At the r2SCAN meta-GGA level, Zr₆Co₂Ni [No. 71] shows a net magnetization of 0.1 μB/atom.
At the r2SCAN meta-GGA level, Ni₆PtGa [No. 187] shows a net magnetization of 0.5 μB/atom.
According to r2SCAN meta-GGA, Ba₃Yb₂MoO₉ [No. 164] has a net magnetization of 0.0 μB/atom.
At the r2SCAN meta-GGA level, RaCe₂EuO₆ [No. 26] shows a net magnetization of 0.7 μB/atom.
At the r2SCAN+rVV10 level, Ti₅S₈ [No. 6] shows a net magnetization of 0.0 μB/atom.
At the r2SCAN+rVV10 level, BaMg₂MnSe₄ [No. 63] shows a net magnetization of 0.0 μB/atom.
According to r2SCAN meta-GGA, Na₂AgTcF₈ [No. 65] has a net magnetization of 0.0 μB/atom.
At the r2SCAN meta-GGA level, Rh4PdPt5 [P4/mmm] shows a net magnetization of 0.1 μB/atom.
According to r2SCAN+U+rVV10, KSrFeBr₅ [No. 15] has a net magnetization of 0.0 μB/atom.
According to r2SCAN meta-GGA, Mn₄GeS₈ [No. 166] has a net magnetization of 1.1 μB/atom.
According to r2SCAN+rVV10, TlNpGeSe₃ [No. 11] has a net magnetization of 0.7 μB/atom.
According to r2SCAN+U, CuSeO3 [Pbca] has a net magnetization of 0.0 μB/atom. Experiment gives CuSeO3 (Pnma) a saturation moment per atom of 0.14 μB (powder, magnetometry).
At the r2SCAN meta-GGA level, FeCoPd₃ [No. 11] shows a net magnetization of 1.2 μB/atom.
At the r2SCAN+U level, CuSeO₄·H₂O [No. 2] shows a net magnetization of 0.1 μB/atom.
At the r2SCAN meta-GGA level, ScFe₂GaC [No. 63] shows a net magnetization of 0.0 μB/atom.
At the r2SCAN meta-GGA level, ScHfCo₁₀ [No. 47] shows a net magnetization of 1.3 μB/atom.
According to r2SCAN+U, CoMnPtO₆ [No. 163] has a net magnetization of 0.2 μB/atom.
According to r2SCAN meta-GGA, Ta4Nb3Co6 [R-3m] has a net magnetization of 0.0 μB/atom.
According to r2SCAN meta-GGA, Ba2CaReO6 [Fm-3m] has a net magnetization of 0.1 μB/atom.
At the r2SCAN+U level, MgV₃O₇ [No. 62] shows a net magnetization of 0.0 μB/atom.
According to r2SCAN meta-GGA, MnFe₂Ir [No. 139] has a net magnetization of 0.6 μB/atom.
According to r2SCAN meta-GGA, Ti₅CoPd₄ [No. 25] has a net magnetization of 0.0 μB/atom.
At the r2SCAN meta-GGA level, NiIrGa [No. 156] shows a net magnetization of 0.2 μB/atom.
According to r2SCAN+rVV10, Ba₂ZnUTe₅ [No. 36] has a net magnetization of 0.0 μB/atom.